First-principles data

With QSGW with the vertex, we obtain for Ru3IrHgSb9Te3 [R3, #146] a QP energy gap at the vertex-corrected QSGW level of 0.71 eV and a minimum vertical gap E_g,dir at the vertex-corrected QSGW level of 0.71 eV. As measured, As2Se2S (amorphous) has an optical gap of 1.62 eV (298 K, photon energy where absorption coefficient is about 8 cm-1, optical transmission). Calculations on As2Se2S [R-3m, #166] with QSGW with the vertex yield a QP energy gap at the vertex-corrected QSGW level of 0.85 eV and a minimum vertical gap E_g,dir at the vertex-corrected QSGW level of 0.85 eV. With QSGW with the vertex, we obtain for YIrSeS2 [Pnma, #62] a QP energy gap at the vertex-corrected QSGW level of 1.90 eV and a minimum vertical gap E_g,dir at the vertex-corrected QSGW level of 1.99 eV. With QSGW with the vertex, we obtain for NaInSeS [R3m] a QP energy gap at the vertex-corrected QSGW level of 2.76 eV and a minimum vertical gap E_g,dir at the vertex-corrected QSGW level of 2.84 eV. In experiments on Sr2CdTeO6 (P21/c), the band gap is 3.8 eV (powder, diffuse reflectance). Calculations on double perovskite Sr2CdTeO6 with QSGW with the vertex yield a QP energy gap at the vertex-corrected QSGW level of 5.01 eV and a minimum vertical gap E_g,dir at the vertex-corrected QSGW level of 5.01 eV. Experimentally, WMoSe2S2 (alloy, P63/mmc) has an optical gap of 1.74 eV (nanostructure, UV-Vis absorbance). With QSGW with the vertex, we obtain for WMoSe2S2 [P-6m2] a QP energy gap at the vertex-corrected QSGW level of 0.91 eV and a minimum vertical gap E_g,dir at the vertex-corrected QSGW level of 1.07 eV. With QSGW with the vertex, we obtain for InSiSe3 [R-3, #148] a QP energy gap at the vertex-corrected QSGW level of 2.01 eV and a minimum vertical gap E_g,dir at the vertex-corrected QSGW level of 2.43 eV. With QSGW with the vertex, we obtain for AlSbO4 [I41md] a QP energy gap at the vertex-corrected QSGW level of 5.10 eV and a minimum vertical gap E_g,dir at the vertex-corrected QSGW level of 5.10 eV. Calculations on CdGe2Se [Pmn21] with QSGW with the vertex yield a QP energy gap at the vertex-corrected QSGW level of 0.88 eV and a minimum vertical gap E_g,dir at the vertex-corrected QSGW level of 0.88 eV. With QSGW with the vertex, we obtain for MgTiN2 [I-42d] a QP energy gap at the vertex-corrected QSGW level of 3.79 eV and a minimum vertical gap E_g,dir at the vertex-corrected QSGW level of 4.25 eV.